Computed values

At the r2SCAN+U level, rock-salt europium sulphide (U: 6.6) shows a r2SCAN+U volume of 26.76 Å³ per atom, a r2SCAN+U nearest-neighbour exchange constant (J > 0 ferromagnetic) of 0.730 meV, a sum of exchange couplings J0 (r2SCAN+U) of 4.8 meV and a Curie–Weiss temperature from r2SCAN+U of 24 K. In experiments on it, the volume is 26.58 Å³/atom (diffraction) and the Curie-Weiss temperature is 19 K.
At the r2SCAN+U level, LiEuH3 in No. 221 (U: 6.1) shows a r2SCAN+U volume of 10.60 Å³ per atom, a r2SCAN+U nearest-neighbour exchange constant (J > 0 ferromagnetic) of 2.41 meV, a sum of exchange couplings J0 (r2SCAN+U) of 16.1 meV and a Curie–Weiss temperature from r2SCAN+U of 80 K. In experiments on it, the volume is 10.87 Å³/atom (diffraction).